NdCrO3 (Pnma), at 300 K | r2SCAN+U | κL along a 7.7 W m-1 K-1 | b-axis lattice thermal conductivity 8.8 W m-1 K-1 | κL along c 9.4 W m-1 K-1
Ca2Nb2O7 (#2), T = 600 K | r²SCAN | κL along a 1.7 W m-1 K-1 | b-axis lattice thermal conductivity 1.5 W m-1 K-1 | κL along c 1.7 W m-1 K-1
ScAl(BO3)2 (#148), T = 600 K | r²SCAN | κL along a 11 W m-1 K-1 | b-axis lattice thermal conductivity 11 W m-1 K-1 | κL along c 9.1 W m-1 K-1
Li3GdP2 (P-3m1), at 600 K | r²SCAN | lattice contribution to the thermal conductivity 2.1 W m-1 K-1 | κL (isotopically pure) 2.1 W m-1 K-1 | phonon thermal conductivity κph in grains of size 100 nm 1.7 W m-1 K-1 | lattice component of thermal diffusivity 0.86 mm²/s | CV 2.42 MJ/(m³ K) | heat-capacity-weighted anharmonic linewidth (% of frequency) 6.3
Cu2NiGeO4 (P2/m), at 600 K | r2SCAN+U | lattice contribution to the thermal conductivity 11 W m-1 K-1 | κL (isotopically pure) 11 W m-1 K-1 | phonon thermal conductivity κph in grains of size 100 nm 6.6 W m-1 K-1 | lattice component of thermal diffusivity 3.1 mm²/s | CV 3.55 MJ/(m³ K) | heat-capacity-weighted anharmonic linewidth (% of frequency) 3.7
Sr3Ga2N4 (Pnna), at 300 K | r²SCAN | κL along a 2.6 W m-1 K-1 | b-axis lattice thermal conductivity 3.1 W m-1 K-1 | κL along c 2.2 W m-1 K-1
Ac2NI2Cl (Ibam), at 600 K | r2SCAN+rVV10 | κL along a 0.60 W m-1 K-1 | b-axis lattice thermal conductivity 0.39 W m-1 K-1 | κL along c 1.5 W m-1 K-1
HgCd2Te2Se (#36), T = 300 K | r2SCAN+rVV10 | lattice contribution to the thermal conductivity 0.77 W m-1 K-1 | κL (isotopically pure) 0.77 W m-1 K-1 | phonon thermal conductivity κph in grains of size 100 nm 0.56 W m-1 K-1 | lattice component of thermal diffusivity 0.62 mm²/s | CV 1.24 MJ/(m³ K) | heat-capacity-weighted anharmonic linewidth (% of frequency) 6.2
CaAl2Sb2O7 (#155), T = 600 K | r²SCAN | κL along a 2.8 W m-1 K-1 | b-axis lattice thermal conductivity 2.8 W m-1 K-1 | κL along c 2.2 W m-1 K-1
smithsonite (ZnCO3) (R-3c), at 300 K | r²SCAN | κL along a 5.2 W m-1 K-1 | b-axis lattice thermal conductivity 5.2 W m-1 K-1 | κL along c 5.4 W m-1 K-1; vs experiment: thermal conductivity = 3.31 W/(m K) (polycrystal, 99% dense, 308 K, measured on a machined disk)
2H-AgAlO2, T = 600 K | r²SCAN | κL along a 19 W m-1 K-1 | b-axis lattice thermal conductivity 19 W m-1 K-1 | κL along c 16 W m-1 K-1
La4N2S3 (C2/c), at 600 K | r²SCAN | lattice contribution to the thermal conductivity 1.0 W m-1 K-1 | κL (isotopically pure) 1.0 W m-1 K-1 | phonon thermal conductivity κph in grains of size 100 nm 0.88 W m-1 K-1 | lattice component of thermal diffusivity 0.61 mm²/s | CV 1.69 MJ/(m³ K) | heat-capacity-weighted anharmonic linewidth (% of frequency) 6.4
Hf2TiPt4Sb4 (I-42m), at 300 K | r²SCAN | κL along a 11 W m-1 K-1 | b-axis lattice thermal conductivity 11 W m-1 K-1 | κL along c 9.6 W m-1 K-1
ZnAl4As4Se (#160), T = 300 K | r²SCAN | lattice contribution to the thermal conductivity 24 W m-1 K-1 | κL (isotopically pure) 24 W m-1 K-1 | phonon thermal conductivity κph in grains of size 100 nm 10 W m-1 K-1 | lattice component of thermal diffusivity 15 mm²/s | CV 1.62 MJ/(m³ K) | heat-capacity-weighted anharmonic linewidth (% of frequency) 0.53
BaCoNb2O8 (#2), T = 300 K | r2SCAN+U | lattice contribution to the thermal conductivity 1.7 W m-1 K-1 | κL (isotopically pure) 1.7 W m-1 K-1 | phonon thermal conductivity κph in grains of size 100 nm 1.5 W m-1 K-1 | lattice component of thermal diffusivity 0.80 mm²/s | CV 2.13 MJ/(m³ K) | heat-capacity-weighted anharmonic linewidth (% of frequency) 3.5
CaSnI4 (#12), T = 300 K | r2SCAN+rVV10 | lattice contribution to the thermal conductivity 1.0 W m-1 K-1 | κL (isotopically pure) 1.0 W m-1 K-1 | phonon thermal conductivity κph in grains of size 100 nm 0.84 W m-1 K-1 | lattice component of thermal diffusivity 1.0 mm²/s | CV 1.00 MJ/(m³ K) | heat-capacity-weighted anharmonic linewidth (% of frequency) 3.6
ZnSnSbP (#24), T = 600 K | r2SCAN+rVV10 | lattice contribution to the thermal conductivity 5.6 W m-1 K-1 | κL (isotopically pure) 5.7 W m-1 K-1 | phonon thermal conductivity κph in grains of size 100 nm 3.1 W m-1 K-1 | lattice component of thermal diffusivity 3.6 mm²/s | CV 1.54 MJ/(m³ K) | heat-capacity-weighted anharmonic linewidth (% of frequency) 1.8
olivine-type Mn2GeSe4, T = 300 K | r²SCAN | κL along a 1.1 W m-1 K-1 | b-axis lattice thermal conductivity 1.6 W m-1 K-1 | κL along c 2.1 W m-1 K-1
LaYS3 (#11), T = 300 K | r²SCAN | lattice contribution to the thermal conductivity 1.7 W m-1 K-1 | κL (isotopically pure) 1.7 W m-1 K-1 | phonon thermal conductivity κph in grains of size 100 nm 1.4 W m-1 K-1 | lattice component of thermal diffusivity 1.1 mm²/s | CV 1.61 MJ/(m³ K) | heat-capacity-weighted anharmonic linewidth (% of frequency) 2.3
Rb2PrCl5 (#62), T = 300 K | r2SCAN+rVV10 | κL along a 0.57 W m-1 K-1 | b-axis lattice thermal conductivity 0.96 W m-1 K-1 | κL along c 0.61 W m-1 K-1
BaLa2MnS5 (#140), T = 300 K | r²SCAN | lattice contribution to the thermal conductivity 1.3 W m-1 K-1 | κL (isotopically pure) 1.3 W m-1 K-1 | phonon thermal conductivity κph in grains of size 100 nm 1.1 W m-1 K-1 | lattice component of thermal diffusivity 0.83 mm²/s | CV 1.57 MJ/(m³ K) | heat-capacity-weighted anharmonic linewidth (% of frequency) 3.5
Ba3Mo2O9 (#167), T = 300 K | r²SCAN | lattice contribution to the thermal conductivity 1.2 W m-1 K-1 | κL (isotopically pure) 1.2 W m-1 K-1 | phonon thermal conductivity κph in grains of size 100 nm 1.1 W m-1 K-1 | lattice component of thermal diffusivity 0.54 mm²/s | CV 2.23 MJ/(m³ K) | heat-capacity-weighted anharmonic linewidth (% of frequency) 6.6
CuAu-I-type Ga2SbAs, T = 300 K | r2SCAN+rVV10 | lattice contribution to the thermal conductivity 27 W m-1 K-1 | κL (isotopically pure) 28 W m-1 K-1 | phonon thermal conductivity κph in grains of size 100 nm 11 W m-1 K-1 | lattice component of thermal diffusivity 18 mm²/s | CV 1.54 MJ/(m³ K) | heat-capacity-weighted anharmonic linewidth (% of frequency) 0.58
CsMnS3 (#2), T = 300 K | r2SCAN+rVV10 (remark: metallic, and in good metals electrons carry most of the heat; the lattice part leaves out scattering by electrons, so may be too high) | lattice contribution to the thermal conductivity 0.74 W m-1 K-1 | κL (isotopically pure) 0.74 W m-1 K-1 | phonon thermal conductivity κph in grains of size 100 nm 0.65 W m-1 K-1 | lattice component of thermal diffusivity 0.53 mm²/s | CV 1.40 MJ/(m³ K) | heat-capacity-weighted anharmonic linewidth (% of frequency) 5.5
KLiZnO2 (#12), T = 300 K | r²SCAN | lattice contribution to the thermal conductivity 4.0 W m-1 K-1 | κL (isotopically pure) 4.0 W m-1 K-1 | phonon thermal conductivity κph in grains of size 100 nm 3.2 W m-1 K-1 | lattice component of thermal diffusivity 1.5 mm²/s | CV 2.65 MJ/(m³ K) | heat-capacity-weighted anharmonic linewidth (% of frequency) 2.9
BaLa2Se4 (#122), T = 600 K | r2SCAN+rVV10 | κL along a 0.82 W m-1 K-1 | b-axis lattice thermal conductivity 0.82 W m-1 K-1 | κL along c 0.88 W m-1 K-1
LuOBr (P4/nmm), at 300 K | r2SCAN+rVV10 | lattice contribution to the thermal conductivity 5.4 W m-1 K-1 | κL (isotopically pure) 5.4 W m-1 K-1 | phonon thermal conductivity κph in grains of size 100 nm 4.4 W m-1 K-1 | lattice component of thermal diffusivity 2.9 mm²/s | CV 1.84 MJ/(m³ K) | heat-capacity-weighted anharmonic linewidth (% of frequency) 1.9
MgMnTeO6 (P-31c), at 600 K | r2SCAN+U | κL along a 7.6 W m-1 K-1 | b-axis lattice thermal conductivity 7.6 W m-1 K-1 | κL along c 3.1 W m-1 K-1
Ca2Ga2Se2S3 (#164), T = 300 K | r2SCAN+rVV10 | κL along a 14 W m-1 K-1 | b-axis lattice thermal conductivity 14 W m-1 K-1 | κL along c 1.3 W m-1 K-1
AlPS4 (#112), T = 300 K | r2SCAN+rVV10 | lattice contribution to the thermal conductivity 4.6 W m-1 K-1 | κL (isotopically pure) 4.7 W m-1 K-1 | phonon thermal conductivity κph in grains of size 100 nm 4.0 W m-1 K-1 | lattice component of thermal diffusivity 3.3 mm²/s | CV 1.41 MJ/(m³ K) | heat-capacity-weighted anharmonic linewidth (% of frequency) 1.9
BaNbO2N (P4mm), at 300 K | r²SCAN | lattice contribution to the thermal conductivity 10 W m-1 K-1 | κL (isotopically pure) 10 W m-1 K-1 | phonon thermal conductivity κph in grains of size 100 nm 6.8 W m-1 K-1 | lattice component of thermal diffusivity 4.5 mm²/s | CV 2.26 MJ/(m³ K) | heat-capacity-weighted anharmonic linewidth (% of frequency) 1.8
YH2Br (#164), T = 600 K | r2SCAN+rVV10 | κL along a 5.7 W m-1 K-1 | b-axis lattice thermal conductivity 5.7 W m-1 K-1 | κL along c 0.93 W m-1 K-1